According to DFT-PBEsol, Ni4Au5 (I4/mmm, #139) has a near-Fermi-level density of states (DOS, window half-width ≈ 0.2 eV) of 1.230 states/eV per atom and a largest local spin magnetic moment μ_spin of 0.242 μ_B.

At the r2SCAN+rVV10 level, HfNbS3Te (P3m1) (+0.75% uniaxial strain along [1-100]) (remark: doubtful) shows a near-Fermi-level density of states (DOS, window half-width ≈ 0.2 eV) of 0.502 states/eV per atom.

At the DFT-r2SCAN level, RhNi7 (Fm-3m, #225) (-2.4% biaxial strain in the (001) plane, other dimensions held) shows a near-Fermi-level density of states (DOS, window half-width ≈ 0.2 eV) of 1.169 states/eV per atom, a spin polarization ratio near the Fermi energy of -73.67 %, a largest local spin magnetic moment μ_spin of 0.868 μ_B, an orbital contribution to the magnetic moment of the most magnetic element of 0.050 μ_B, an E_strain of 20.77 meV per atom and a ⟨σ∥⟩ (tension positive) of -13.56 GPa.

At the r2SCAN+rVV10 level, ZrTa2C3 (I4/mmm, #139) shows a near-Fermi-level density of states (DOS, window half-width ≈ 0.2 eV) of 0.286 states/eV per atom.

At the MS-PBEl level, Zr5Cu3 (P4/mmm, #123) (+1.5% biaxial strain in the (001) plane) shows a near-Fermi-level density of states (DOS, window half-width ≈ 0.2 eV) of 0.895 states/eV per atom, an E_strain of 3.550 meV per atom and a ⟨σ∥⟩ (tension positive) of 2.101 GPa.

At the rMS-RPBEl level, CaPdP (P63/mmc) (-2% biaxial strain in the (10-10) plane) shows a near-Fermi-level density of states (DOS, window half-width ≈ 0.2 eV) of 0.576 states/eV per atom, an E_strain of 7.085 meV per atom and a ⟨σ∥⟩ (tension positive) of -2.810 GPa.

At the r2SCAN+rVV10 level, WSn2S6 (C2/m, #12) (on the lattice of WV2S6) shows a near-Fermi-level density of states (DOS, window half-width ≈ 0.2 eV) of 0.450 states/eV per atom.

At the DFT-PBEsol level, CoPt2Pd2 (I4/mmm, #139) (at 15 GPa) shows a near-Fermi-level density of states (DOS, window half-width ≈ 0.2 eV) of 1.276 states/eV per atom, a spin polarization ratio near the Fermi energy of -9.47 %, a largest local spin magnetic moment μ_spin of 1.862 μ_B, a magnetocrystalline anisotropy per atom (positive favours an easy axis over an easy plane) of 0.787 meV per atom, a magnetocrystalline anisotropy energy per unit volume (positive values favor an easy axis) of 9.523 MJ/m³ and an orbital contribution to the magnetic moment of the most magnetic element of 0.051 μ_B.

At the DFT-r2SCAN level, full-Heusler Co2FeAl (+0.8% biaxial strain in the (110) plane) shows a near-Fermi-level density of states (DOS, window half-width ≈ 0.2 eV) of 0.309 states/eV per atom, a mean Fermi speed of 5.626 10⁵ m/s, a spin polarization ratio near the Fermi energy of 20.51 %, a largest local spin magnetic moment μ_spin of 2.957 μ_B, an orbital contribution to the magnetic moment of the most magnetic element of 0.037 μ_B and an E_strain of 2.018 meV per atom. Experiment gives CoFe0.5Al0.5 (Pm-3m) an ordered moment of 2.68 μB (film, 10 nm, for Fe, 300 K, XMCD sum rules).

According to DFT (LDA), WC-type NbN (P-6m2) has a near-Fermi-level density of states (DOS, window half-width ≈ 0.2 eV) of 0.128 states/eV per atom.

At the DFT-HSE06 level, CaInPb (P63/mmc, #194) (at 2 GPa) shows a near-Fermi-level density of states (DOS, window half-width ≈ 0.2 eV) of 0.318 states/eV per atom.

At the SOGGA level, SmSc2O4Cl (P4/mmm, #123) shows a near-Fermi-level density of states (DOS, window half-width ≈ 0.2 eV) of 0.582 states/eV per atom, a spin polarization ratio near the Fermi energy of 100 % and a largest local spin magnetic moment μ_spin of 4.961 μ_B.

At the DFT (LDA) level, Al3PBi2 (P4/mmm, #123) shows a near-Fermi-level density of states (DOS, window half-width ≈ 0.2 eV) of 0.461 states/eV per atom.

According to DFT-HSE06, Ni5LiP (P4/mmm, #123) (+1.5% uniaxial strain along [110]) (remark: doubtful: the cells may be in different spin or electronic states, so their differences needn't come from the stated change) has a near-Fermi-level density of states (DOS, window half-width ≈ 0.2 eV) of 0.302 states/eV per atom, a spin polarization ratio near the Fermi energy of -20.50 %, a largest local spin magnetic moment μ_spin of 0.919 μ_B, an E_strain of -7.595 meV per atom and a longitudinal stress in uniaxial tension (+) or compression (−) of 2.367 GPa.

At the rev-vdW-DF2 level, ZrTi2Se6 (C2/m, #12) shows a near-Fermi-level density of states (DOS, window half-width ≈ 0.2 eV) of 0.237 states/eV per atom.

At the OFR2 level, In2Al3As3Bi2 (Imm2) shows a near-Fermi-level density of states (DOS, window half-width ≈ 0.2 eV) of 0.070 states/eV per atom.

According to DFT-r2SCAN, La2PdCuSb2O2 (P-4m2, #115) has a near-Fermi-level density of states (DOS, window half-width ≈ 0.2 eV) of 0.428 states/eV per atom.

According to DFT-r2SCAN, La5Ag4Cd (P4/mmm, #123) (-1% biaxial strain in the (001) plane) has a near-Fermi-level density of states (DOS, window half-width ≈ 0.2 eV) of 0.902 states/eV per atom and a ⟨σ∥⟩ (tension positive) of -0.548 GPa.

According to DFT-r2SCAN, BaCu2AlS4 (I-42m, #121) has a near-Fermi-level density of states (DOS, window half-width ≈ 0.2 eV) of 0.482 states/eV per atom.

According to WC, Ti3W (Immm, #71) has a near-Fermi-level density of states (DOS, window half-width ≈ 0.2 eV) of 1.374 states/eV per atom and a mean Fermi speed of 2.663 10⁵ m/s.

At the WC level, Ba2Au2Zn (C2/m) (-0.8% biaxial strain in the (001) plane) shows a near-Fermi-level density of states (DOS, window half-width ≈ 0.2 eV) of 0.630 states/eV per atom.

At the DFT-r2SCAN level, Mo2IrAg2Pt3 (Pmm2, #25) shows a near-Fermi-level density of states (DOS, window half-width ≈ 0.2 eV) of 0.898 states/eV per atom, a modulus of rigidity (Hill average) of 73.37 GPa, a VRH Young's modulus of 200.0 GPa, a Poisson's ratio νH in the Hill approximation of 0.363, a polycrystalline longitudinal elastic wave velocity vl of 4.631 km/s and a transverse sound velocity vt of the polycrystalline aggregate of 2.147 km/s.

According to SCAN, ordered ScSb0.5As0.5 (R-3m, #166) has a near-Fermi-level density of states (DOS, window half-width ≈ 0.2 eV) of 0.155 states/eV per atom and a mean Fermi speed of 6.650 10⁵ m/s.

At the WC level, Pb (Im-3m, #229) shows a near-Fermi-level density of states (DOS, window half-width ≈ 0.2 eV) of 0.575 states/eV per atom and a mean Fermi speed of 13.45 10⁵ m/s.

At the DFT-r2SCAN level, IrNiPd4 (Amm2) (+1.5% biaxial strain in the (001) plane, other dimensions held) shows a near-Fermi-level density of states (DOS, window half-width ≈ 0.2 eV) of 1.046 states/eV per atom, a spin polarization ratio near the Fermi energy of -26.18 % and a largest local spin magnetic moment μ_spin of 1.204 μ_B.

According to MS-PBEl, BiGaTe3 (R3m, #160) has a near-Fermi-level density of states (DOS, window half-width ≈ 0.2 eV) of 0.585 states/eV per atom.

According to vdW-DF-C09, Hg4SnS5 (R-3m, #166) has a near-Fermi-level density of states (DOS, window half-width ≈ 0.2 eV) of 0.208 states/eV per atom.

At the WC level, VWFe (P4/nmm) shows a near-Fermi-level density of states (DOS, window half-width ≈ 0.2 eV) of 0.576 states/eV per atom, a spin polarization ratio near the Fermi energy of 4.46 % and a largest local spin magnetic moment μ_spin of 1.976 μ_B.

According to DFT-HSE06, Zr4AsSe5 (C2/m, #12) (-1.2% biaxial strain in the (001) plane) has a near-Fermi-level density of states (DOS, window half-width ≈ 0.2 eV) of 0.314 states/eV per atom, an E_strain of 3.400 meV per atom and a ⟨σ∥⟩ (tension positive) of -1.954 GPa.

At the HISS level, RhCo7 (P-6m2, #187) shows a near-Fermi-level density of states (DOS, window half-width ≈ 0.2 eV) of 0.222 states/eV per atom, a spin polarization ratio near the Fermi energy of -22.77 % and a largest local spin magnetic moment μ_spin of 2.195 μ_B.

At the DFT-r2SCAN level, LaCuGe (P63/mmc, #194) shows a near-Fermi-level density of states (DOS, window half-width ≈ 0.2 eV) of 0.309 states/eV per atom.

According to BLYP, Hf2CN (C2/m) has a near-Fermi-level density of states (DOS, window half-width ≈ 0.2 eV) of 0.230 states/eV per atom.